Task: estimate the r2SCAN meta-GGA result for Sc3Rh2Cu (space group P4/mmm, no. 123).
Answer: volume per atom 17 Å³/atom

Task: estimate the r2SCAN meta-GGA result for RuPtP (space group Pnma, no. 62).
Answer: 4d-projected local density of states at the Fermi level per eV per ruthenium atom 0.53, 5d-projected local density of states at the Fermi level per eV per platinum atom 0.18 and 3p-projected local density of states at the Fermi level per eV per phosphorus atom 0.080

Q: What does r2SCAN meta-GGA give for CsIrWO6 (space group Imma, no. 74)?
A: The absolute value of the spin moment μS at the Ir site (SOC included) is 0.51 Bohr magnetons.

Q: What does r2SCAN meta-GGA give for BaNd2O4 (space group Pnma)?
A: The elastic constant C44 is 53.4 GPa, the elastic constant C55 is 47.2 GPa and the elastic constant C66 is 46.0 GPa.

Q: What does r2SCAN meta-GGA give for Zr3ZnAl3Ge2 (space group P-62m, no. 189)?
A: The dip position in the reflection spectrum is 680 nm and the dip reflectivity R_dip is 50 %.

Task: estimate the r2SCAN meta-GGA result for GdFe2B2 (space group I4/mmm, no. 139) (remark: One compound that might be among its lowest competing phases, Gd2Fe7B7 (from the Materials Project, space group Pccn, with 128 atoms in its primitive cell), went uncalculated, so the energy above the hull may be too low).
Answer: energy above hull (E_hull) 48 meV/atom

As measured, PtGe2 (Pnnm) has a volume of 17.39 Å³/atom (diffraction).
Q: What does r2SCAN meta-GGA give for PtGe2 (space group Cmce, no. 64)?
A: The volume per atom is 17 Å³/atom.

Task: estimate the r2SCAN meta-GGA result for DyNiGe3 (space group Cmmm, no. 65) (remark: metallic, and in good metals electrons carry most of the heat).
Answer: Pugh's ductility index (B/G) 1.57, longitudinal sound velocity 4.94 km s⁻¹, transverse wave speed cT 2.90 km s⁻¹, average speed of sound 3.22 km s⁻¹, TD 367 K and minimum lattice contribution to the thermal conductivity 0.88 W m⁻¹ K⁻¹

Task: estimate the r2SCAN meta-GGA result for AgZn2In2 (space group P4/mbm, no. 127).
Answer: ħω_p (intraband, unscreened) 8.46 eV, lowest bare plasma energy over all polarisations 7.68 eV, lowest plasmon frequency 10.74 eV, −Re(ε)/Im(ε) at a wavelength of 633 nm 1.7, opaque-surface solar absorptance α_sol 13 % and luminous transmittance of a 10 nm thick film 15 %

Q: What does r2SCAN meta-GGA give for ordered TiGe0.5Si0.5 (space group P21/m, no. 11)?
A: The compression modulus is 145 GPa.

Q: What does r2SCAN+rVV10 give for La5Al2Se2 (space group Cmce, no. 64)?
A: The average Bader charge of La is 1.17 e, the average Bader charge of Al is -1.43 e and the average Bader charge of Se is -1.50 e.

Q: What does r2SCAN+rVV10 give for C24H16Cl2Cu2N2O2 (space group P-1, no. 2)?
A: The elastic constant C45 is -3.7 GPa, the elastic constant C46 is -4.2 GPa and the elastic constant C56 is 3.1 GPa.